DFT results

Formula  Symmetry  Case  Theory  Remark  Result  experimental value
Pb5ZnS3Te3  P3m1  -  SevenNet-l3i5 (machine-learned potential)  -  lowest optical phonon frequency at Γ (imaginary shown as negative) -45.91 cm^-1  -
MnFe8Pt  Cmmm, No. 65  -  GGA-PBEsol  -  ΔHf 0.02 eV/atom  -
nickeline (nickel monoarsenide)  -  biaxially strained by -1.5% in the (10-10) plane  revTPSS  -  atomic volume 13.7 Å³/atom  unstrained NiAs (P63/mmc): volume 14.07 Å³/atom (diffraction)
Ba4Au2AsP  P2/m, No. 10  -  PET-OMat-S+D3(BJ) (machine-learned potential)  -  G_Hill 15.70 GPa; aggregate Young's modulus Y (VRH) 39.94 GPa; νH 0.272; speed of sound (longitudinal, polycrystalline) 2.906 km/s; transverse sound velocity vt of the polycrystalline aggregate 1.626 km/s; elastic-constant Debye temperature TD 162.2 K  -
double perovskite Ca2CoTeO6  -  ferromagnetically ordered  GGA-PBEsol  -  max. atomic spin moment ms 2.524 μ_B  Ca2CoTeO6 (P21/c): ordered moment 2.37 μB (for Co, 2.2 K, neutron powder diffraction)
Co2PtNi  Pmma, No. 51  -  MACE-MPA-0 (machine-learned potential)  -  lowest optical phonon frequency at Γ (imaginary shown as negative) 89.77 cm^-1  -
CdIn2SnAs3P  Cc, No. 9  -  GGA-PBEsol  -  atomic volume 27.4 Å³/atom  -
Al2SeSCl2  Pm, No. 6  under uniaxial strain of -2.4% in the [010] direction  DFT-LDA  -  electron effective mass m* 0.46 m_0  -
Ba4MgAgSn4  Cm, No. 8  shear strain of +4.5% between the [100] and [010] directions  r²SCAN  -  mean NN distance 3.185 Å; shortest Ba nearest-neighbour distance 3.480 Å; longest Ba bond length in the first coordination shell 4.730 Å  -
Ti2Nb2Si3  R-3m, No. 166  -  MACE-MPA-0 (machine-learned potential)  -  ΔHf -0.29 eV/atom  -
tetragonal dimagnesium titanate  -  -  HSE  -  atomic volume 10.7 Å³/atom  -
BaAgAuSiTe3Se  P1  -  TASK  -  orientationally averaged effective hole mass (harmonic average) 0.386 m_0  -
Ge7Se6Te  C2/m, No. 12  at p = 1.5 GPa  r²SCAN  -  unit-cell parameter a 17.35 Å; b 3.982 Å; c-axis length 9.730 Å; mass per unit volume 5.914 g/cm3; mean NN distance 2.768 Å; shortest Se nearest-neighbour distance 2.741 Å  -
Pd8Mn  I4/mmm, No. 139  spin-unpolarized  HSE  -  calculated bandgap energy 0.00 eV  -
C4H8I4Sn  P-421c, No. 114  at p = 1.5 GPa  r2SCAN+D3(BJ)  -  atomic volume 16.9 Å³/atom  C4H8I4Sn (P-421c) at ambient pressure: volume 19.25 Å³/atom (298 K, diffraction)
MgSnH6  R-3, No. 148  -  TASK  -  calculated bandgap energy 2.45 eV  -
C6HBr2N3O6  C2, No. 5  at p = 1.5 GPa  r2SCAN+D3(BJ)  doubtful  electron effective mass m* 3.36 m_0  -
Ba2UCrO6  Fm-3m, No. 225  -  M06-SX  doubtful  calculated bandgap energy 5.08 eV  -
Cu2PbGeS2Se2  C2  on the lattice of Cu2CdGeS2Se2  HSE  -  calculated minimum vertical band gap 2.044 eV  -
Ag4Co  Ibam, No. 72  -  GGA-PBEsol  -  unit-cell parameter a 5.469 Å; b 12.45 Å; c-axis length 4.654 Å; mass per unit volume 10.28 g/cm3; mean NN distance 2.586 Å; shortest Ag nearest-neighbour distance 2.591 Å  -
Ga2Bi2Te5  P-3m1, No. 164  -  DFT-LDA  -  calculated bandgap energy 0.00 eV  -
Cr2PdSe6  P-31m  at 2 GPa  PBEsol+SOC  -  net magnetic moment μ 0.51 Bohr magnetons per atom  -
KNa5As2  Immm, No. 71  -  BEEF-vdW  -  atomic volume 31.9 Å³/atom  -
In4BiAs2Sb  C2, No. 5  -  MACE-MPA-0 (machine-learned potential)  -  ΔHf -0.12 eV/atom  -